Computed values

r2SCAN meta-GGA run on Sc8AgAu3Hg2Al2 [Cm, #8] finished: volume = 20 Å³/atom
r2SCAN meta-GGA run on InB2P2As [P3m1, #156], Se incorporated on the As sublattice, 1 of 4 replaced finished: substitution energy = 1.3 eV
HSE06 hybrid DFT run on GaAl3N4 [I-42m, #121], C incorporated on the N sublattice, 1 of 20 replaced finished: theoretical widest gap near the Fermi level = 2.369 eV, theoretical gap between filled and empty levels = 1.534 eV, net spin moment of the cell = 1 μB, largest spin moment on one atom = 0.451 μB; vs observed: GaAl3N4 (alloy, P63mc): band gap = 5.2 eV (film, doped, 295 K, photoluminescence)
HSE06 hybrid DFT run on MgSnN2 [I-42d, #122], (110) surface, 5.1 Å thick film finished: ionization energy = 5.5 eV
vdW-DF-cx run on Li4Ca2MgSi2N6 [C2/m, #12], Bi incorporated on the Si sublattice, 1 of 4 replaced finished: net spin moment of the cell = 1 μB, largest spin moment on one atom = 0.242 μB
optB88-vdW run on Hf6IrSb2 [P31m, #157], Bi incorporated on the Sb sublattice, 1 of 6 replaced finished: density of states within about 0.4 eV of the Fermi level = 0.664 states/eV per atom
PET-OMat-S (machine-learned potential) run on Cu2Ag4Au2Al [Cm, #8] finished: bulk modulus = 109 GPa
DFT (PBEsol) run on Fe7InN2 [Fm-3m, #225], P incorporated on the N sublattice, 1 of 8 replaced finished: substitution energy = 1.2 eV
rMS-RPBEl run on PuAs [Fm-3m, #225] (remark: doubtful: it includes the strain energy of another functional's geometry) finished: energy of formation = -1.2 eV/atom
r2SCAN meta-GGA run on Y3Fe2B2N3 [I4/mmm, #139], (100) surface, 6.8 Å thick film (remark: doubtful: it includes the strain energy of another functional's geometry) finished: surface energy = 2.3 J/m2
BEEF-vdW run on MgTeMoO6, sheet finished: ionization energy = 8.2 eV
PET-MAD-S 1.6 (machine-learned potential) run on Ir3Rh3Al8 [Pm, #6] finished: bulk modulus = 163 GPa
r2SCAN meta-GGA run on Ti2IrNiCu2Al2 [P-4m2, #115], neutral Al on the Ir site, 32 atoms/cell finished: mean outward shift of the defect site's first shell of neighbours = 0.062 Å, largest shift of a host atom = 0.072 Å
PET-OMAD-S+D3(BJ) (machine-learned potential) run on NbVO5 [Pmn21] finished: bulk modulus = 133 GPa
optB88-vdW run on BaAgBiS3 [P21/m, #11], (100) surface, 8.2 Å thick film (remark: doubtful: it includes the strain energy of another functional's geometry) finished: surface energy = 0.6 J/m2
GFN1-xTB (tight binding) run on B5N3PAs [Imm2, #44] finished: theoretical widest gap near the Fermi level = 1.819 eV, theoretical gap between filled and empty levels = 1.819 eV
BEEF-vdW run on Rb2CuTaS4 [Fddd, #70], neutral vacancy on the Rb sublattice, supercell size: 32 atoms, reference: pure elements (remark: doubtful: it includes the strain energy of another functional's geometry) finished: defect formation energy = 3.4 eV
DFT (PBEsol) run on WMn2 [P63/mmc, #194], Mo incorporated on the Mn sublattice (site 1 of 2), 1 of 24 replaced finished: density of states within about 0.4 eV of the Fermi level = 1.276 states/eV per atom
DFT (PBEsol) run on ScSe2 [C2/m, #12] finished: volume = 23 Å³/atom
DFT-LDA run on chalcopyrite-type CuPN2, Ni incorporated on the Cu sublattice, 1 of 16 replaced (remark: doubtful) finished: theoretical widest gap near the Fermi level = 1.052 eV
MACE-MPA-0 (machine-learned potential) run on ZrCo2P2 [I4/mmm] (remark: without LO-TO splitting) finished: top optical phonon = 410 cm-1
HSE06 hybrid DFT run on Ge3N4 [I41/amd, #141], Bi incorporated on the Ge sublattice (4-fold site), 1 of 12 replaced finished: theoretical gap between filled and empty levels = 0.000 eV
DFT (PBEsol) run on Ra2ZrO4 [I4/mmm, #139], (001) surface, 13.8 Å thick film finished: electron affinity = 0.9 eV
TASK run on LaAuS2 [Pc, #7], As incorporated on the S sublattice (next to 2 Au), 1 of 16 replaced (remark: doubtful: the result may have an error that comes from the set-up or the analysis) finished: largest spin moment on one atom = 0.342 μB